Calculated properties

According to MACE-MPA-0 (machine-learned potential), ReAgKBr5Cl (space group P1, No. 1) has an average volume per atom of 35 A^3/atom.
Experiment gives Pb2O3 (P21/c) a volume of 15.28 Å³/atom (diffraction). According to r2SCAN meta-GGA, dilead trioxide (space group R-3, No. 148) (remark: doubtful: it relaxed to a cell whose proportions differ from the given one's by over 8%) has an average volume per atom of 18 A^3/atom.
According to r2SCAN meta-GGA, Sn2Pb3Se2Te3 (space group C2/m, No. 12) has an average volume per atom of 32 A^3/atom.
At the r2SCAN meta-GGA level, GaZr4B (space group P4/mcc, No. 124) shows an average volume per atom of 18 A^3/atom.
According to PET-MAD-S 1.6 (machine-learned potential), WRb2ClI2Br3 (space group Fmm2, No. 42) has an average volume per atom of 34 A^3/atom.
At the HSE06 hybrid DFT level, Rb2Cd2OSe2 (space group P-1) shows an average volume per atom of 28 A^3/atom.
At the HSE06 hybrid DFT level, AlRuBa2O6 (space group Fm-3m, No. 225) (remark: not the ground state) shows an average volume per atom of 12 A^3/atom.
Experimentally, GeO2 (P42/mnm) has a volume of 9.23 Å³/atom (diffraction). At the r2SCAN meta-GGA level, rutile germanium oxide (space group P4_2/mnm, No. 136) shows an average volume per atom of 9 A^3/atom.
According to SevenNet-0 (machine-learned potential), TiHf3Sr4O11 (space group Pm, No. 6) has an average volume per atom of 14 A^3/atom.
At the r²SCAN+rVV10 level, Sn4Ge4SeSTe6 (space group Cm) shows an average volume per atom of 29 A^3/atom.
Experimentally, Al2Ge2O7 (C2/c) has a volume of 11.39 Å³/atom (diffraction). According to DFT (PBEsol), Al2Ge2O7 (space group C2/c, No. 15) has an average volume per atom of 12 A^3/atom.
According to HSE06 hybrid DFT, Al4PtCo2 (space group C2/m, No. 12) has an average volume per atom of 13 A^3/atom.
At the r²SCAN+rVV10 level, Ru3IrO8 (space group Immm, No. 71) shows an average volume per atom of 10 A^3/atom.
According to SevenNet-l3i5 (machine-learned potential), Nb2WCo4Cu (space group Pmmm) has an average volume per atom of 13 A^3/atom.
According to r²SCAN+rVV10, Pb3CdSeTe3 (space group Amm2) has an average volume per atom of 31 A^3/atom.
At the PET-OMAD-S (machine-learned potential) level, Al3AgCuSc (space group P6_3/mmc, No. 194) shows an average volume per atom of 17 A^3/atom.
At the HSE06+D3 level, InBiSb2Se6 (space group Cm, No. 8) shows an average volume per atom of 27 A^3/atom.
At the HSE06 hybrid DFT level, Mn2Sc2SiGe (space group Pmn2_1, No. 31) (remark: not the ground state) shows an average volume per atom of 18 A^3/atom.
At the SevenNet-0+D3(BJ) (machine-learned potential) level, ZnMgSiO4 (space group Cm, No. 8) shows an average volume per atom of 11 A^3/atom.
According to r2SCAN meta-GGA, Hf2ZrCoNi2Al3 (space group Amm2) has an average volume per atom of 16 A^3/atom.
At the DFT (PBEsol) level, Cu7Pt3 (space group C2/m, No. 12) shows an average volume per atom of 13 A^3/atom.
At the HSE06 hybrid DFT level, GaYO3 (space group R-3c, No. 167) shows an average volume per atom of 11 A^3/atom.
According to DFT (PBEsol), AlSiO3 (space group P-31m) has an average volume per atom of 11 A^3/atom.
According to DFT (PBEsol), BiSn2In4Co4Sb (space group Pm, No. 6) has an average volume per atom of 19 A^3/atom.